Simulation summary

According to r2SCAN, Sc2GeTe4 (space group #12) has a formation energy of -0.99 eV per atom.
According to r2SCAN, Ta3W4 (space group #139) has a formation energy of -0.10 eV per atom.
According to r2SCAN+rVV10, Ta2Ge (space group #140) has a formation energy of -0.35 eV per atom.
At the r2SCANh level, LiNb2O5 (space group P1) shows a formation energy of -2.77 eV per atom.
Experiment gives Nb2C (phase not stated) a formation enthalpy of -45.4 kcal/mol (298 K). At the r2SCAN level, Nb2C (space group P-3m1) shows a formation energy of -0.58 eV per atom.
At the r2SCAN+U level, orthorhombic NH4MnF3 perovskite shows a formation energy of -1.63 eV per atom.
According to r2SCAN, Na7Tl (space group #225) has a formation energy of -0.03 eV per atom.
At the r2SCAN level, RuZn5 (space group #189) shows a formation energy of -0.04 eV per atom.
According to r2SCAN, TcNi7 (space group #225) has a formation energy of 0.08 eV per atom.
At the r2SCAN level, Sc4Zn3Ga (space group #166) shows a formation energy of -0.48 eV per atom.
At the r2SCAN level, BaPdGe2 (space group Pmmn) shows a formation energy of -0.67 eV per atom.
As measured, TaN (phase not stated) has a formation enthalpy of -252.3 kJ/mol, or -1.307 eV/atom (298 K). At the r2SCAN level, TaN (space group P-62m) shows a formation energy of -1.36 eV per atom.
At the r2SCAN level, TbPt2Cu3 (space group #191) shows a formation energy of -0.60 eV per atom.
At the r2SCAN level, Nd2Cu2Tl (space group #127) (non-spin-polarized) shows a formation energy of -0.31 eV per atom.
At the optB86b-vdW level, Sr4Te3 (space group #166) shows a formation energy of -1.49 eV per atom.
At the HSE06+D3 level, Bi4Te3S3 (space group #160) shows a formation energy of -0.33 eV per atom.
At the r2SCAN level, BaSn2 (space group #164) shows a formation energy of -0.68 eV per atom.
According to r2SCAN, NdFe4Sb12 (space group #204) has a formation energy of -0.11 eV per atom.
At the r2SCAN level, Cd3BeO4 (space group #31) shows a formation energy of -1.58 eV per atom.
At the rev-vdW-DF2 level, AsTeSe2 (space group #1) shows a formation energy of 0.01 eV per atom.
Experimentally, PdCu (Pm-3m) has a formation enthalpy of -25.3 kJ/mol. According to r2SCAN, B2 PdCu has a formation energy of -0.12 eV per atom.
At the r2SCAN+U level, olivine LiNiPO4 shows a formation energy of -2.26 eV per atom.
At the optB86b-vdW level, Er2O2(CN2) (space group P-3m1) shows a formation energy of -2.35 eV per atom.
According to r2SCAN+U, brannerite-type CoV2O6 has a formation energy of -2.12 eV per atom.
According to r2SCAN+rVV10, SrBi2O6 (space group P-31m) has a formation energy of -1.55 eV per atom.
At the r2SCAN level, Sc5Co2In4 (space group #55) shows a formation energy of -0.49 eV per atom.
At the r2SCAN level, Co2Ru (space group Fd-3m) shows a formation energy of 0.12 eV per atom.
According to HSE06+D3, ZrSnO4 (space group Cmmm) has a formation energy of -2.67 eV per atom.
At the r2SCAN level, Cu13Al3 (space group #38) shows a formation energy of -0.12 eV per atom.
At the rev-vdW-DF2 level, ZrSiTe (space group #129) shows a formation energy of -0.83 eV per atom.
Experimentally, HfSi (Pnma) has a formation enthalpy of -0.737 eV/atom (298 K, listed as formation energy). At the r2SCAN+rVV10 level, FeB-type HfSi (space group Pnma) shows a formation energy of -0.88 eV per atom.
At the r2SCAN+rVV10 level, KPrTe2 (space group R-3m) shows a formation energy of -1.67 eV per atom.